DFT results

[PBEsol+DMFT] BaMnGe in #129, ε_biax = -2% in the (100) plane: maximum dynamically screened moment of a d shell in the paramagnetic state = 3.503 μB, max. instantaneous d moment = 3.659 μB
[r2SCAN meta-GGA] Rb2CdCl2Br2 in #139: softest optical mode frequency at q = 0 (negative if unstable) = 44.00 cm-1, one-third of the trace of the high-frequency dielectric tensor = 2.832, directionally averaged long-wavelength refractive index = 1.683, refractive index difference ne − no = 0.010
[r²SCAN+D4] ordered Mg1.5Zn0.5SiO4 in #8 (remark: doubtful: the cell and its end members may not have kept one structure): ΔE_mix vs. Cmc21 Mg2SiO4 and Cmc21 Zn2SiO4 = 0.672 meV/atom
[r2SCAN meta-GGA] ordered NbHfGe0.5Si0.5 in #99, in the Nb2Ti2GeSi lattice: density of states N(E) averaged over approximately EF ± 0.2 eV = 0.542 states/eV per atom
[rev-vdW-DF2] Mn2Hg2SeTe3 in P3m1 (remark: not the ground state): magnetic moment per atom = 1.2 Bohr magnetons per atom
[GAM] In3AlAs2Sb2 in P3m1, at 4 GPa: softest optical mode frequency at q = 0 (negative if unstable) = 24.78 cm-1
[GFN1-xTB (tight binding)] ordered Ga0.4Al0.6P0.6As0.4 in #160, ε_biax = +1% in the (0001) plane, all other strains zero: energy difference ΔE with respect to the unstrained lattice = 2.158 meV/atom, average in-plane normal stress (+ tensile, − compressive) = 1.519 GPa
[GGA-PBEsol] AgReO4 in I-4 (remark: without LO-TO splitting): highest optical phonon frequency at Γ = 962 cm-1; vs expt.: AgReO4 (I41/a): highest zone-centre phonon 943 cm⁻¹ (powder, Raman)
[rVV10] ordered MgS0.6Te0.4 in #119: hole conductivity effective mass (directional harmonic mean) = 0.698 m₀
[PET-OMat-S (machine-learned potential)] Zr2AuGa in I4/mmm: ΔHf = -0.5 eV/atom
[GGA-PBEsol] SrCu2SiS4 in I-42m: mean atomic volume = 19 A^3/atom
[vdW-DF2] ordered Mg0.2Zn0.8Se in #119, ε_biax = -3% in the (001) plane: mean atomic volume = 25 A^3/atom